Computed values

Cd2SSe (P3m1) was studied in GLLB-SC, where its calculated band gap equals 1.70 eV.

Within HSE06@PBE, orthorhombic Al₃PAs₂ (Imm2, No. 44) (under uniaxial strain of -1.5% in the [010] direction) is found to have a calculated band gap of 2.00 eV.

monoclinic TaNb₃S₈ (P2/m, No. 10) ((001) in-plane biaxial strain of -2%) was studied in GFN1-xTB (tight binding), where its calculated band gap equals 0.00 eV.

Within RPBE, orthorhombic FeCoPdNi (Pmmm, No. 47) (shear strain of +3.6% between the [001] and [100] directions) is found to have a calculated band gap of 0.00 eV.

Within GGA-PBE, InGa5PAs5 (Cm) (+1.5% biaxial strain in the (010) plane) is found to have a calculated band gap of 0.00 eV.

Within r²SCAN+SOC, orthorhombic Pt₂TaSi (Pmc2₁, No. 26) is found to have a calculated band gap of 0.00 eV.

Within GGA-PBE, orthorhombic CoPdSi₂ (Pmc2₁, No. 26) is found to have a calculated band gap of 0.00 eV.

monoclinic Y₂C₂N₄O (C2/c, No. 15) ((001) plane strained biaxially by +1%, remaining dimensions unchanged) was studied in HSE06@PBE, where its calculated band gap equals 4.82 eV.

Within vdW-DF, HfTiPtSe6 (P3m1) (+1.5% biaxial strain in the (0001) plane) is found to have a calculated band gap of 0.00 eV.

As measured, In2O3 (Ia-3) has a band gap of 2.7 eV (bixbyite, indirect, from optical absorption, approximate). bixbyite In₂O₃ (Ia-3, No. 206) was studied in GGA-PBEsol, where its calculated band gap equals 0.86 eV.

Within HSE06@PBE, trigonal PbSiC₂ (P3m1, No. 156) ((10-10) in-plane biaxial strain of -1%) is found to have a calculated band gap of 1.48 eV.

monoclinic CuScW₂O₈ (P2, No. 3) was studied in GGA-PBE, where its calculated band gap equals 0.87 eV.

trigonal In₂Al₄NSb₅ (P3m1, No. 156) (same cell size and shape as In₂Ga₄NSb₅) was studied in DFT-LDA, where its calculated band gap equals 0.00 eV.

Within PBE+D3(BJ), monoclinic Sb₂AlP₂As (Cm, No. 8) (same cell size and shape as Sb₂GaP₂As) is found to have a calculated band gap of 0.27 eV.

Within r²SCAN, Na2PbClF6 (Fm-3m) is found to have a calculated band gap of 0.00 eV.

A free-standing 2D crystal of Hf₂ZrS₂Se₄ (+2.25% in-plane uniaxial strain perpendicular to the shortest lattice vector, other dimensions fixed) was studied in r²SCAN+rVV10, where its calculated band gap equals 1.19 eV.

cubic Sc₄Co₇Ge₆ (Im-3m, No. 229) (under uniaxial strain of +0.8% in the [111] direction) was studied in DFT-LDA, where its calculated band gap equals 0.00 eV.

tetragonal Nd₂NiO₄ (I4/mmm, No. 139) ((110) in-plane biaxial strain of +1%) was studied in GGA-PBEsol, where its calculated band gap equals 0.00 eV.

Experimentally, MnI2 (P-3m1) has a band gap of 4.4 eV (film, 1 layer, scanning tunnelling microscopy and spectroscopy). Within rev-vdW-DF2, MnI2 (C2/m) (+1.6% uniaxial strain along [010]) is found to have a calculated band gap of 1.16 eV.

rhombohedral Ga₃B₂As₄Sb (R3m, No. 160) was studied in PW91, where its calculated band gap equals 0.00 eV.

Within LAK, CsNaPb2F6 (R3) is found to have a calculated band gap of 4.31 eV.

In4Ga3P6As (Cm) was studied in PBE+D3(BJ), where its calculated band gap equals 0.72 eV.

monoclinic Co₂Ni₂GeSi₃ (Pm, No. 6) (same cell size and shape as Ir₂Ni₂GeSi₃) was studied in GGA-PBE, where its calculated band gap equals 0.00 eV.

tetragonal W₂SiN (P4/mmm, No. 123) (same cell size and shape as Nb₂SiN) was studied in GGA-PBE, where its calculated band gap equals 0.00 eV.

Within MS2, orthorhombic WMoO₆ (Pmm2, No. 25) (under uniaxial strain of +1.5% in the [001] direction) is found to have a calculated band gap of 0.36 eV.

Experiment gives unstrained TiO2 (phase not stated) a band gap of 3.0 eV (bulk). tetragonal TiO₂ (P4₂/mnm, No. 136) (same cell size and shape as SnO₂) was studied in GGA-PBE, where its calculated band gap equals 1.48 eV.

A free-standing 2D crystal of MoReS₂Se₂ (biaxially strained in plane by +1.6%) was studied in GGA-PBE, where its calculated band gap equals 0.00 eV.

When Cd0.5Zn0.5S0.5Se0.5 (wurtzite, P63mc) is measured, the band gap is 2.43 eV (film, 300 K, optical transmission). Within HSE06@PBE, trigonal CdZnSSe (P3m1, No. 156) is found to have a calculated band gap of 1.54 eV.

Within GGA-PBEsol, CoTiF6 (P4/mmm) (P4/mmm order with 67% unlike pairs) is found to have a calculated band gap of 0.00 eV.

tetragonal Ba₂FeMoSe₆ (I4/m, No. 87) (external pressure of 1.5 GPa) was studied in DFT-LDA (remark: doubtful), where its calculated band gap equals 0.00 eV.

Experimentally, unstrained HfS2 (P-3m1) has a band gap of 2.02 eV (300 K, transmittance and thermoreflectance). 1T-HfS₂ ((0001) in-plane biaxial strain of +1.5%) was studied in HSE, where its calculated band gap equals 1.84 eV.

Experiment gives WMoS2Se2 (alloy, P63/mmc) an optical gap of 1.74 eV (nanostructure, UV-Vis absorbance). Within GGA-PBE, trigonal WMoS₂Se₂ (P3m1, No. 156) (shear strain of +1.2% between the [11-20] and [0001] directions) is found to have a calculated band gap of 0.62 eV.